First-principles data

CaGeO3 perovskite [Pnma] by rigid-ion Morse (force field) -> atomic volume 10.5 Å^3/atom; vs experiment: volume 10.32 Å³/atom (diffraction)
RhIrY2 [#225], Ag-for-Ir substitution, 1 of 8 replaced by r2SCAN meta-GGA -> ΔE_sub 1.23 eV
BaFe2P2O8 [R-3] by HLE16 -> maximum atom-resolved spin moment 3.639 μ_B; vs experiment: ordered moment 5 μB (for Fe, powder neutron diffraction)
CoRhLa6 [#148] by SevenNet-0 (machine-learned potential) -> ΔH_f -0.24 eV/atom
Al3Cu2 [#164], Fe-for-Al substitution (11-fold site), 1 of 18 replaced by r2SCAN meta-GGA -> electronic DOS in a window of about ±0.4 eV centered on the Fermi energy 0.257 states/eV per atom, spin polarization near the Fermi level -11.84 %, total spin magnetic moment of the cell 2.321 μ_B, maximum atom-resolved spin moment 2.454 μ_B
GaAl2Ir6Ca6 [#71] by PET-OMat-S (machine-learned potential) -> ΔH_f -0.61 eV/atom
SnFeAg2SeS3 [#31] by PET-OMat-S (machine-learned potential) (remark: not the ground state) -> ΔH_f -0.24 eV/atom
Y2CaSe4 [#74] by HSEsol+SOC -> average electron effective mass 0.39 m_e
Pt3Nb [#139], neutral B interstitial defect, cell size N_atoms = 36 by HSEsol -> electronic DOS in a window of about ±0.4 eV centered on the Fermi energy 0.395 states/eV per atom
RhTi2N [#166] by DFT (PBEsol) -> ΔH_f -1.28 eV/atom
barium digermanide (BaGe2) [#65] by r2SCAN meta-GGA -> electronic DOS in a window of about ±0.4 eV centered on the Fermi energy 0.463 states/eV per atom
Te2SeO7, sheet by HSE06 hybrid DFT -> length of lattice vector a 4.872 Å, cell length b 8.654 Å, height difference Δz between the highest and lowest atoms 9.538 Å
Sc2AsSe [#166] by HSE06 hybrid DFT (remark: doubtful: it includes the strain energy of another functional's geometry) -> ΔH_f -1.74 eV/atom
Ni4Pd3IrSi8 [#8], neutral Ni monovacancy (site 2 of 3), 32-atom supercell, referenced to the pure elements by r2SCAN meta-GGA -> defect formation enthalpy ΔH_f 2.11 eV
Sc6Sb5Se [#12], neutral Sb monovacancy (site 1 of 3), 36-atom supercell, referenced to the pure elements by MACE-MPA-0 (machine-learned potential) -> defect formation enthalpy ΔH_f 2.76 eV
ScZrFeSiGe [Cm] by MACE-MPA-0 (machine-learned potential) -> atomic volume 16.5 Å^3/atom